Calculated properties

Task: estimate the r²SCAN+D3(BJ)-ATM result for SrSnV2O8 in P-3m1, no. 164 (-3% biaxial strain in the (11-20) plane).
Answer: direction-averaged optical dielectric constant 3.490 and directionally averaged long-wavelength refractive index 1.868

Task: estimate the HSE06 result for Hf2Pb in I4/mcm, no. 140.
Answer: average volume per atom 23 Å3/atom

Q: What does r²SCAN+SOC give for AgGaTe2 in R3m, no. 160?
A: The ΔH_f is -0.2 eV per atom.
Experimentally, AgGaTe2 (I-42d) has a formation enthalpy of -119.6 kJ/mol (298 K, EMF).

Q: What does PBEsol give for AuCrS2 in R-3m, no. 166 (+2% biaxial strain in the (10-10) plane)?
A: The average volume per atom is 19 Å3/atom.
As measured, unstrained AuCrS2 (R3m) has a volume of 18.78 Å³/atom (diffraction).

Task: estimate the LDA result for KMg4SbBi2 in P4/mmm, no. 123.
Answer: ΔH_f -0.4 eV per atom

Q: What does r2SCAN give for PbCd2S3 in Imm2, no. 44 (+1.5% uniaxial strain along [001])?
A: The total (electronic + ionic) dielectric constant is 11.

Task: estimate the BLYP result for Ti4GaC2P in P-6m2, no. 187.
Answer: mean density of states in a window of roughly ±0.2 eV centred on E_F 0.544 states/eV per atom

Q: What does PET-MAD-S 1.6 (machine-learned potential) give for Cd2Mg2STe3 in Amm2?
A: The ΔH_f is -0.9 eV per atom.

Q: What does r²SCAN+D3(BJ) give for tetradymite-type Sb2SeTe2 in R-3m (+2.25% shear strain between [1-100] and [0001]) (remark: without LO-TO splitting)?
A: The top zone-centre optical mode is 185 1/cm.
In the lab, unstrained Sb2SeTe2 (rhombohedral tetradymite-type, R-3m) shows a highest zone-centre phonon of 168 cm⁻¹ (300 K, polarised micro-Raman).

Q: What does LDA give for Nb4S3Se5 in P3m1, no. 156 (+2.4% uniaxial strain along [1-100], other dimensions held)?
A: The mean density of states in a window of roughly ±0.4 eV centred on E_F is 0.748 states/eV per atom.

Task: estimate the r²SCAN+D3(BJ) result for Hf3Ru2Ga in P4/mmm, no. 123.
Answer: calculated band-gap energy 0.0 eV

Q: What does PBEsol give for V in Fddd?
A: The mean density of states in a window of roughly ±0.2 eV centred on E_F is 1.298 states/eV per atom and the mean magnitude of the group velocity on the Fermi surface is 4.025 10⁵ m/s.

Q: What does r2SCAN give for AuAlS2 in C2/c, no. 15 (+1.5% biaxial strain in the (001) plane)?
A: The total (electronic + ionic) dielectric constant is 12.

Q: What does r2SCAN give for CuAuHgSiSe4 in I-4, no. 82 (remark: doubtful: the cell and its end members may not have kept one structure)?
A: The excess enthalpy over a mechanical mixture of I-42m Cu2HgSiSe4 and I-42m Au2HgSiSe4 is -1.417 meV atom⁻¹.

Q: What does PBEsol give for Sr2ZnCdO2Se2 in Cm, no. 8?
A: The average volume per atom is 22 Å3/atom.

Task: estimate the r²SCAN+D3(BJ) result for FeNO2F6 in Cmmm, no. 65 (at 6 GPa).
Answer: largest on-site spin moment 2.355 μ_B

Task: estimate the optB86b-vdW result for Au3Cu2Sn in R32, no. 155.
Answer: ΔH_f 0.0 eV per atom

Task: estimate the PBEsol result for NbAu3 in P4/mmm, no. 123 (remark: without LO-TO splitting).
Answer: top zone-centre optical mode 206 1/cm

Q: What does HSE06 give for InAl4Sb5 in I-4m2, no. 119 (-2.4% biaxial strain in the (001) plane, other dimensions held)?
A: The calculated band-gap energy is 1.6 eV.

Task: estimate the SCAN result for CaO2 in Immm, no. 71 (-1.5% biaxial strain in the (100) plane).
Answer: average volume per atom 12 Å3/atom

Task: estimate the MS1 result for rhombohedral BiAlO3 in R3c, no. 161.
Answer: ΔH_f -2.1 eV per atom

Task: estimate the PBEsol result for TiZnGa2 in P4/mmm, no. 123.
Answer: average volume per atom 15 Å3/atom

Task: estimate the PBEsol result for GaAl3N4 in P-43m, no. 215 (at 5 GPa).
Answer: average volume per atom 10 Å3/atom

Task: estimate the PBEsol result for Cd2Hg2SSe3 in P3m1.
Answer: average volume per atom 28 Å3/atom

Task: estimate the HSE06 result for NiAs-type SnCu in P63/mmc (+1% biaxial strain in the (0001) plane).
Answer: calculated band-gap energy 0.0 eV

Q: What does HSE06 give for HfSi5C6 in R3, no. 146 (+3% biaxial strain in the (0001) plane)?
A: The calculated direct gap E_g,dir is 3.064 eV.

Task: estimate the HSE06 result for RbAgTiF6 in P312.
Answer: calculated direct gap E_g,dir 4.949 eV, shear modulus (VRH average) 7.67 GPa, Hill Young's modulus E_H 20.46 GPa, c11 43.58 GPa, c12 29.66 GPa and c13 11.97 GPa

Task: estimate the EAM (force field) result for WTa2Al in P4_2/mmc, no. 131 (remark: doubtful: the cell is unstable against strain in DFT).
Answer: c44 50.54 GPa, ν_VRH 0.334, v_L (polycrystal) 4.636 km/s, polycrystalline transverse sound velocity 2.314 km/s and Debye temperature Θ_D from the average sound velocity 295.5 K

Task: estimate the r²SCAN+D3(BJ) result for Sn3S4Se2 in C2/m (-1.5% uniaxial strain along [010]).
Answer: average volume per atom 24 Å3/atom

Q: What does PBEsol give for NaRhS2 in P-3m1, no. 164 (remark: doubtful)?
A: The direction-averaged optical dielectric constant is 11.48 and the directionally averaged long-wavelength refractive index is 3.388.

Task: estimate the optB88-vdW result for Nb2WAu2 in I4/mmm, no. 139 (remark: doubtful: it includes the strain energy of another functional's geometry).
Answer: ΔH_f -0.1 eV per atom

Q: What does r2SCAN give for Zr2Cd in P6_3/mmc, no. 194?
A: The mean density of states in a window of roughly ±0.2 eV centred on E_F is 1.465 states/eV per atom, the isotropically averaged Drude plasma energy is 3.354 eV, the in-plane Drude plasma frequency is 2.922 eV, the ħω_p,c is 4.084 eV, the directionally averaged resistivity–mean free path product is 11.96 10⁻¹⁶ Ω m² and the product of resistivity and electron mean free path in the ab plane is 15.16 10⁻¹⁶ Ω m².